When TlLuS₂ in R3̄m is calculated with PBE0@PBE, the theoretical band gap is 2.40 eV. We ran revPBE+D3(BJ) on hcp zinc and found that its theoretical band gap is 0.00 eV. When it is measured, the band gap is 0 eV (a metal, no gap). When Pt₇Sb in Fm3̄m is calculated with DFT-PBEsol, the theoretical band gap is 0.00 eV. When InAl₂P₂As in P3m1 is calculated with DFT-HSE06, the theoretical band gap is 1.39 eV. We ran DFT-r2SCAN on zinc-blende AlAs in F-43m (at 2 GPa) and found that its theoretical band gap is 1.77 eV. Experiment gives AlAs (zincblende, F-43m) at ambient pressure a band gap of 2.15 eV (300 K, indirect, excitonic gap, photoluminescence). When B3 beryllium telluride is calculated with DFT-HSE06, the theoretical band gap is 2.64 eV. In experiments on BeTe (F-43m), the band gap is 2.8 eV. We ran DFT-PBEsol on SrAl₄ in Fmmm and found that its theoretical band gap is 0.00 eV. We ran DFT-PBEsol on CuAu-I Ga₀.₅Al₀.₅As and found that its theoretical band gap is 1.00 eV. When antifluorite sodium oxide (7.5 GPa) is calculated with revPBE, the theoretical band gap is 2.64 eV. When YScIn₂N₄ in P4mm is calculated with HSE03, the theoretical band gap is 1.45 eV. We ran DFT-PBEsol on Sn₃PbTe₄ in Pm3̄m and found that its theoretical band gap is 0.00 eV. We ran GW (G₀W₀@PBEsol) on rutile germanium dioxide in P4₂/mnm (+1% biaxial strain parallel to (001)) and found that its theoretical band gap is 3.53 eV. As measured, unstrained GeO2 (rutile, P42/mnm) has a band gap of 4.68 eV (10 K, optical absorption). We ran HSE06@PBE on BAsO₄ (boron arsenate) in I4̄ (same cell size and shape as BPO₄) and found that its theoretical band gap is 6.55 eV. When TiSiC₂ in P4̄m2 is calculated with GW (G₀W₀@PBE), the theoretical band gap is 1.19 eV. We ran DFT (LDA) on delta-titanium hydride and found that its theoretical band gap is 0.00 eV. In the lab, it shows a band gap of 0 eV (metallic, no gap). We ran WC on RuWMo2 in Fm-3m and found that its theoretical band gap is 0.00 eV.